Ca2ScSbO6 in Fm-3m was studied in MS-PBEl, where its ΔHf equals -2.58 eV/atom. Co3Cu7 in Cm was studied in r²SCAN (remark: doubtful: it includes the strain energy of another functional's geometry), where its ΔHf equals 0.10 eV/atom. Within HSE, PbSn2Mg2Te5 in I4mm is found to have a unit-cell edge length a of 4.440 angstrom, a c lattice constant of 30.89 angstrom, a theoretical density of 6.170 g/cm^3, an avg. NN distance rNN of 2.996 angstrom, a shortest Pb nearest-neighbour distance of 3.141 angstrom and a maximum distance from Pb to its first-shell neighbors of 3.234 angstrom. Within MACE-MPA-0 (machine-learned potential), Mg2SnS4 in Cmc21 is found to have a minimum optical phonon frequency ω_min at the Γ point (imaginary modes negative) of 34.38 1/cm. Within GGA-PBEsol, Al2Zr2TeSe in P4mm is found to have a density of states within about 0.2 eV of the Fermi energy of 0.704 states/eV per atom. FeIr6Cu in P4/mmm (on the lattice of FePt6Cu) was studied in r²SCAN, where its net magnetic moment μ equals 0.64 μ_B/atom. ordered Hg0.4Zn0.6S0.8Se0.2 in I-4m2 was studied in GGA-PBEsol, where its hole effective mass (harmonic mean over directions) equals 0.176 m₀, its shear modulus (VRH average) equals 24.11 GPa, its VRH Young's modulus equals 64.72 GPa, its c11 equals 107.0 GPa and its c12 equals 37.68 GPa. MoNb2AlC3 in R3m was studied in PET-OMat-S (machine-learned potential), where its bulk modulus B0 equals 222 GPa. TiRh5 in Cmmm was studied in LAK, where its density of states within about 0.2 eV of the Fermi energy equals 0.969 states/eV per atom. Within r²SCAN, BaLaN in P4/nmm is found to have a ΔHf of -0.91 eV/atom. Within GGA-PBEsol, Mn2TaS4 in C2/m is found to have a ΔHf of -0.77 eV/atom. RbPrSe2 in R-3m was studied in GGA-PBEsol, where its unit-cell edge length a equals 4.305 angstrom, its c lattice constant equals 23.57 angstrom, its theoretical density equals 5.063 g/cm^3, its avg. NN distance rNN equals 3.061 angstrom, its shortest Se nearest-neighbour distance equals 2.938 angstrom and its maximum distance from Se to its first-shell neighbors equals 2.938 angstrom. Measurements on it find a = 4.352, c = 23.655 Å (153 K, X-ray diffraction). Within PBEsol+U, rhombohedral Gd6UO12 is found to have a computed energy gap of 2.74 eV. Within r²SCAN, Mg2IrRhZn4 in Amm2 is found to have a density of states within about 0.2 eV of the Fermi energy of 0.307 states/eV per atom. LaAgSbF in P4/nmm (-2% uniaxial strain along [001]) was studied in HSE, where its computed energy gap equals 0.21 eV. HfTaNbWC4 in Cm (-1% uniaxial strain along [001]) was studied in HSE, where its atomic volume equals 11.0 Å³/atom.